formula & space group & case & functional & remark & formation enthalpy [eV per atom] & experiment \\
\hline
IrCoSi$_{2}$ & P2$_{1}$ & - & PW91 & doubtful: it includes the strain energy of another functional's geometry & -0.53 & - \\
Lu2HgS4 & Fd-3m & - & DFT-PBE & doubtful: it includes the strain energy of another functional's geometry & -1.53 & - \\
Sc$_{8}$Cu$_{3}$AgAl$_{4}$ & Pm$\bar{3}$m & - & SevenNet-l3i5 (machine-learned potential) & - & -0.36 & - \\
WIr$_{3}$O$_{8}$ & P2/m & - & rSCAN & doubtful: it includes the strain energy of another functional's geometry & -1.24 & - \\
SnBiInTe4 & R3m & - & rev-vdW-DF2 & - & -0.26 & - \\
InGaSSe & P$\bar{3}$m1 & 2D sheet, 1L & PET-OMAD-S (machine-learned potential) & doubtful: it includes the strain energy of another functional's geometry & -0.50 & - \\
In$_{2}$Al$_{2}$S$_{5}$O & C2 & - & DFT-PBEsol & - & -0.99 & - \\
Si$_{2}$CGe & R3m & - & DFT-PBE & doubtful: it includes the strain energy of another functional's geometry & 0.36 & - \\
TiBrCl & P4/nmm & - & DFT-PBE & - & -1.03 & - \\
Al$_{3}$BiO$_{6}$ & R3 & - & DFT-PBE & - & -2.39 & - \\
PtPdNi$_{2}$Si$_{3}$Ge & Pm & - & DFT-r2SCAN & - & -0.48 & - \\
NbW$_{2}$Mo$_{3}$C$_{6}$ & P3m1 & - & DFT-PBE & - & -0.20 & - \\
indium(I) iodide (InI) & Cmcm & - & SCAN & doubtful: it includes the strain energy of another functional's geometry & -0.62 & formation enthalpy -27.8 kcal/mol (298 K) \\
TaNb$_{3}$AsP$_{3}$ & Cm & - & DFT-PBE & - & -0.92 & - \\
Mg2TiGeO6 & R3 & - & AM05 & doubtful: it includes the strain energy of another functional's geometry & -2.50 & - \\
Ta2PdS6 & C2/m & sheet, 1 layer & DFT (LDA) & doubtful: it includes the strain energy of another functional's geometry & -0.95 & - \\
ordered Bi$_{2}$S$_{2.5}$Te$_{0.5}$ & C2/m & - & PBE+D3 & - & -0.35 & - \\
Li$_{2}$TaNbO$_{6}$ & R$\bar{3}$ & - & DFT-PBEsol & doubtful: it includes the strain energy of another functional's geometry & -2.77 & - \\
WHfSe$_{4}$ & Cm & - & DFT (LDA) & doubtful: it includes the strain energy of another functional's geometry & -0.79 & - \\
CdZnAl3GaO8 & R3m & - & MACE-MPA-0 (machine-learned potential) & - & -2.46 & - \\
alpha-tungsten trioxide & P4/ncc & - & r²SCAN+rVV10 & - & -2.32 & WO3 (yellow, P21/c): formation enthalpy -2.177 eV/atom (298 K) \\
Na$_{7}$LiB$_{4}$O$_{10}$ & P1 & - & MACE-MPA-0 (machine-learned potential) & - & -2.22 & - \\
chalcopyrite copper indium sulfide & - & - & DFT-PBE & - & -0.50 & formation enthalpy -221.7 kJ/mol, or -0.5744 eV/atom \\
CoNi$_{2}$PdGe$_{2}$Si$_{2}$ & Pm & - & DFT-PBEsol & - & -0.43 & - \\